HISS run on GeO3Tl2 in P6_3/m finished: HISS-predicted energy gap = 3.62 eV, computed E_g^dir − E_g (HISS) = 0.09 eV
r2SCAN+U run on ferric antimonate (FeSbO4) in I4_1md, elements: metals finished: ΔE for the lowest-energy site swap of two unlike atoms = 0.37 eV
r²SCAN run on B10O2RbSc4Zr2 in P-6m2 finished: bulk modulus K = 179 GPa
r²SCAN run on AgGa2LiO4 in P6_3/mmc finished: bulk modulus K = 148 GPa
r2SCAN+rVV10 run on CuF8Nb in P-1 finished: shear modulus of elasticity = 19 GPa, modulus of elasticity in tension = 45 GPa
RPBE run on pyrochlore gadolinium digermanate, compare: structure finished: volume calculated with the RPBE functional = 12.03 Å3/atom, E_form (GGA-RPBE) = -2.329 eV/atom, maximum local magnetic moment (RPBE) = 6.76 Bohr magnetons; vs experiment: Gd2Ge2O7 (P1): volume = 13.02 Å³/atom (diffraction)
r²SCAN run on Mn2Fe3Al4 in P-3m1 finished: atomic volume = 13 Å3/atom
r²SCAN run on BaGaLaO6Ti in P2_1/m finished: atomic volume = 12 Å3/atom
r²SCAN run on AsLaSrTe(11-20) surface in R3m (remark: on (11−20), next to As, La and Sr) finished: E_FS(H2 dissociation, adjacent fragments, r²SCAN) = -0.35 eV
HSE06 run on Ca4Bi2O in Pnma finished: computed E_gap = 1.5 eV
r²SCAN run on Hf2Ir2Rh5Sb7Ta4(001) surface in P1 (remark: may be polar) finished: specific surface energy = 1.7 J/m2
r2SCAN+D4 run on As5H4La6N2 in P2_1/c finished: formation energy = -1.3 eV/atom
r2SCAN+rVV10 run on Na3O2Rb in R-3m finished: bulk modulus K = 24 GPa
r2SCAN+rVV10 run on MoS6Se2W3 in P6_3/mmc finished: formation energy = -0.9 eV/atom
the study of doping limits (r2SCAN, against HSE06's band edges) run on KScSeS in R3m finished: E_F − E_V at the p-type doping limit = -0.33 eV, E_CBM − E_pin for n-type doping = -0.55 eV, larger of the doping-limit offsets E_C − E_lim(n) and E_lim(p) − E_V = -0.33 eV
r²SCAN run on Co3Cu in R-3m (remark: the magnetic order is undecided) finished: total magnetic moment per atom = 0.0 μB/atom
r²SCAN run on BCTi2 in Pmma finished: density ρ = 4.63 g/cm³, energy relative to competing phases = 47 meV per atom, cohesive energy E_c = 6.72 eV/atom, Fermi-level density of states = 0.34 per eV per atom
r2SCAN+U run on HgMn4O24Te4Y2(001) surface in P-1, on: cation finished: E_ads(H2O) on a metal or metalloid ion = -1.27 eV, E_ads(NH3) on a metal or metalloid ion = -2.01 eV, cation-site adsorption energy of H2O relative to that of NH3 = 0.74 eV
r²SCAN run on O4SrTm2(130) surface in Cmcm (remark: 4f levels left out) finished: valence band maximum below the vacuum level = 4.3 eV
the RPA on formation and cohesion (on r2SCAN's orbitals) run on Hf9N10 in C2/m finished: E_f (RPA) = -1.76 eV/atom, cohesive energy in the random-phase approximation = 7.27 eV/atom
r²SCAN run on lanthanum gallium garnet (La3Ga5O12) in Ia-3d finished: formation energy = -2.7 eV/atom
r2SCAN+rVV10 run on NbRbSe2 in P6_3/mmc finished: density ρ = 5.90 g/cm³, energy relative to competing phases = 59 meV per atom, cohesive energy E_c = 4.41 eV/atom
r2SCANh run on LiMo6Na3Se8 in P-1 finished: formation energy = -0.9 eV/atom
r²SCAN run on O9ScV3 in C2/c finished: formation energy = -2.8 eV/atom